Computed values

mBEEF run on HfMnIrRh (F-43m) finished: volume per atom = 15.4 Å3/atom
PET-OMAD-S (machine-learned potential) run on Sb₄AlN₅ (R3m, #160) finished: volume per atom = 20.1 Å3/atom
DFT-PBEsol run on Sc₂NiAg (Fm3̄m, #225) finished: volume per atom = 17.3 Å3/atom
PET-OMat-S (machine-learned potential) run on BaAg₂GeSSe₃ (P1, #1) finished: volume per atom = 27.2 Å3/atom
PET-OMat-S (machine-learned potential) run on ScZr2MgN (P4/mmm), +2.4% biaxial strain in the (001) plane finished: volume per atom = 19.0 Å3/atom
DFT (r2SCAN) run on Al₄BP₅ (R3m, #160) finished: volume per atom = 18.9 Å3/atom
hybrid DFT (HSE06) run on CaNbNO2 (P4mm) finished: volume per atom = 13.7 Å3/atom
DFT-PBEsol run on Hf₅TiS₆ (P6̄2m, #189), -1% biaxial strain in the (0001) plane finished: volume per atom = 16.1 Å3/atom
DFT-PBEsol run on Zr₃Ti₃Ge₂As (P6̄2m, #189) finished: volume per atom = 17.5 Å3/atom
DFT-PBEsol run on B1 zinc(II) oxide, +0.5% uniaxial strain along [001] finished: volume per atom = 9.8 Å3/atom; vs measured: unstrained ZnO (P63mc): volume = 11.90 Å³/atom (293 K, diffraction)
DFT (r2SCAN) run on LiVI₃ (P6₃/mmc, #194) (remark: not the ground state) finished: volume per atom = 37.3 Å3/atom
DFT-PBEsol run on indium(III) antimonide, +2.4% uniaxial strain along [001] finished: volume per atom = 34.9 Å3/atom; vs measured: unstrained InSb (F-43m): volume = 34.12 Å³/atom (diffraction)
DFT-PBEsol run on HfMoGe2 (Imm2) finished: volume per atom = 17.8 Å3/atom
r²SCAN+SOC run on Y3Cu2 (Cmmm) finished: volume per atom = 24.2 Å3/atom
SCAN+rVV10 run on K2H2Te (C2/c) finished: volume per atom = 26.8 Å3/atom
DFT (r2SCAN) run on Fe₂Pd₃Ag (P4/mmm, #123) finished: volume per atom = 14.5 Å3/atom
WC run on PdPtSn₄ (P4/mmm, #123) finished: volume per atom = 22.5 Å3/atom
DFT (r2SCAN) run on IrRhPt₁₀ (I4/mmm, #139), at 3 GPa finished: volume per atom = 14.9 Å3/atom
optB88-vdW run on AgN₂Te (P1̄, #2) finished: volume per atom = 26.6 Å3/atom
DFT-PBEsol run on Mg₂PdGa₃ (Pmm2, #25) finished: volume per atom = 17.2 Å3/atom
r²SCAN+rVV10 run on KNa₄CuO₂Se (P4/mmm, #123), -1.5% uniaxial strain along [001] finished: volume per atom = 20.2 Å3/atom
hybrid DFT (HSE06) run on SrInSiH (P3m1, #156) finished: volume per atom = 21.4 Å3/atom
mBEEF run on BeCdSe2 (Cm), -0.75% biaxial strain in the (010) plane finished: volume per atom = 22.2 Å3/atom
DFT-PBEsol run on ScMoN3 (Ama2), +1.5% biaxial strain in the (100) plane finished: volume per atom = 13.1 Å3/atom